{"compound": "cesium hexafluorohafnate (Cs2HfF6)", "space_group": "P-3m1, no. 164", "method": "HSE", "computed band gap [eV]": 9.58}
{"compound": "Ag2GeS3", "space_group": "Cc, no. 9", "system": "biaxially strained by -1% in the (010) plane", "observed": "unstrained Ag2GeS3 (Cmc21): smallest direct gap = 2.13 eV (powder, UV-vis diffuse reflectance)", "method": "GGA-PBEsol", "computed smallest direct gap [eV]": 0.325}
{"compound": "SbAl3As4", "space_group": "P3m1, no. 156", "method": "rev-vdW-DF2", "volume [Å³/atom]": 25.7}
{"compound": "Cs3NaW2O8", "space_group": "P-3m1", "method": "GGA-PBEsol", "elastic Debye temperature [K]": 180.2}
{"compound": "Au4CuMg2", "space_group": "I4/mmm, no. 139", "method": "GGA-PBEsol", "bulk modulus [GPa]": 113}
{"compound": "Rh4Ru2Sc3Zr3", "space_group": "I4/mmm, no. 139", "method": "GGA-PBEsol", "bulk modulus [GPa]": 172}
{"compound": "tellurium dioxide (TeO2)", "space_group": "C2, no. 5", "observed": "TeO2 (P41212): refractive index = 2.325 (mean index); TeO2 (alpha, tetragonal paratellurite, P41212): electronic permittivity = 5.38 (single crystal, along c, 300 K, FT-IR reflectance)", "method": "GGA-PBEsol", "remark": "doubtful: it relaxed to a cell whose proportions differ from the given one's by over 8%", "lowest optical phonon at the zone centre (negative if imaginary) [cm⁻¹]": 103.2, "mean electronic relative permittivity": 5.375, "long-wavelength refractive index (mean over directions)": 2.318}
{"compound": "Ga2InN2As", "space_group": "Cm, no. 8", "method": "HSE", "density of states within about 0.4 eV of the Fermi level [states/eV per atom]": 0.031, "energy of mixing from In3N2As and Ga3N2As in the Imm2 structure [meV/atom]": -0.395}